Formula  Symmetry  System  measured  Theory  Remark  Result
tetragonal AlFeY$_{2}$O$_{6}$  P4/mmm, no. 123  at 12 GPa  -  revTPSS  -  theoretical electronic band gap 0.0 eV
BiSbTe3  -  sheet, +2.4% biaxial strain in its plane  -  DFT-PBEsol  -  average nearest-neighbour interatomic distance 3.061 Å; thickness between the outermost atoms 7.245 Å; distance from bismuth to the closest atom in its first coordination shell 3.057 Å; first-shell Bi bond distance (max.) 3.240 Å
PbSe  -  sheet  -  HSE06@PBE  -  theoretical electronic band gap 1.6 eV
AgAsO2  P4mm  at 1.5 GPa  -  DFT-PBE  doubtful  DOS near E$_{F}$ (about ±0.2 eV) 0.106 states/eV per atom
gallium selenide  -  nanosheet, +0.8% biaxial strain in its plane  -  PBE0@PBE  -  theoretical lowest direct bandgap 3.548 eV
orthorhombic ordered Cd$_{0.5}$Zn$_{0.5}$O  Pmc2$_{1}$, no. 26  -  -  WC  doubtful: the gap is so narrow that the bands may be crossed or inverted  theoretical lowest direct bandgap 0.088 eV
hafnium ditelluride  -  nanosheet  -  PET-MAD-S 1.6 (machine-learned potential)  -  mean 2D Young's modulus 46.30 N/m
ReSSe  -  sheet, on the lattice of WSSe  -  PBE+SOC  doubtful  E$_{vac}$ − E$_{F}$ 4.3 eV
ScGaN2  P3m1  -  -  DFT-PBE  -  unit cell dimension a 3.391 Å; c-axis lattice parameter 5.313 Å; density ρ 4.478 g/cm^3; average nearest-neighbour interatomic distance 2.007 Å; distance from nitrogen to the closest atom in its first coordination shell 1.966 Å; first-shell N bond distance (max.) 2.153 Å
cubic CdRuFe$_{2}$  Fm-3m, no. 225  -  -  DFT (LDA)  -  net magnetization 1.5 μB/atom
orthorhombic HgCsSbSe$_{3}$  Cmc2$_{1}$, no. 36  +1% biaxial strain in the (100) plane  -  DFT (LDA)  -  effective mass of electrons 0.20 mₑ
trigonal Ge$_{2}$SbAsTe$_{5}$  P3m1, no. 156  -2.4% uniaxial strain along [1-100]  -  rev-vdW-DF2  -  volume 29 Å^3/atom
cubic tricobalt tetrasulfide  Fd-3m, no. 227  -  -  DFT-PBE  -  DOS near E$_{F}$ (about ±0.4 eV) 0.663 states/eV per atom
MgCu2SiO4  P-3m1  -  -  DFT-PBE  -  heat of formation -1.3 eV atom⁻¹
trigonal TiNb$_{5}$N$_{6}$  P-3m1, no. 164  -  -  r2SCAN+SOC  -  DOS near E$_{F}$ (about ±0.4 eV) 0.451 states/eV per atom
cubic perovskite barium zirconate  -  started as R3m  highest zone-centre phonon = 520 cm⁻¹ (cubic perovskite, ceramic, IR spectroscopy)  DFT-r2SCAN  without LO-TO splitting  maximum zone-center phonon frequency (no LO-TO splitting) 496 cm⁻¹
monoclinic magnesium metasilicate  Cm, no. 8  -  -  TASK  doubtful  directionally averaged hole effective mass (harmonic mean) 1.738 mₑ
trigonal AlGa$_{2}$N$_{3}$  P3m1, no. 156  P3m1 order with 17% unlike pairs  AlGa2N3 (alloy, P63mc): band gap = 4.09 eV (film, photoluminescence peak)  r2SCANh  -  theoretical lowest direct bandgap 3.571 eV
monoclinic Sn$_{2}$GeSiO$_{8}$  C2, no. 5  +3% uniaxial strain along [100]  -  DFT-PBEsol  -  unit cell dimension a 7.225 Å; lattice parameter b 7.032 Å; c-axis lattice parameter 7.629 Å; density ρ 3.994 g/cm^3; average nearest-neighbour interatomic distance 1.740 Å; distance from oxygen to the closest atom in its first coordination shell 1.638 Å
orthorhombic ordered W$_{0.25}$Mo$_{0.75}$S$_{2}$  Pmm2, no. 25  +1% biaxial strain in the (010) plane  -  GFN1-xTB (tight binding)  doubtful: it relaxed to a cell whose proportions differ from the given one's by over 8%  theoretical electronic band gap 0.9 eV
orthorhombic ordered ZnS$_{0.8}$Se$_{0.2}$  Imm2, no. 44  -  -  SevenNet-0+D3(BJ) (machine-learned potential)  -  shear modulus (VRH average) 28.57 GPa; E$_{Hill}$ 75.93 GPa; ν$_{H}$ 0.329; longitudinal sound velocity v$_{l}$ (polycrystalline) 5.039 km s⁻¹; aggregate shear-wave velocity V$_{S}$ 2.545 km s⁻¹; Debye temperature (elastic) 312.4 K
trigonal MnPdFe$_{2}$  P3m1, no. 156  -  -  rVV10  not the ground state; doubtful: the cell isn't fully relaxed  volume 12 Å^3/atom
rhombohedral Ti$_{2}$AlCuO$_{6}$  R3, no. 146  -  -  DFT-r2SCAN  -  unit cell dimension a 5.014 Å; c-axis lattice parameter 13.47 Å; density ρ 4.795 g/cm^3; average nearest-neighbour interatomic distance 1.898 Å; distance from aluminum to the closest atom in its first coordination shell 1.891 Å; first-shell Al bond distance (max.) 1.969 Å
orthorhombic ZrNb$_{2}$O$_{6}$  Immm, no. 71  -2.25% biaxial strain in the (001) plane  -  DFT-PBE  -  volume 10 Å^3/atom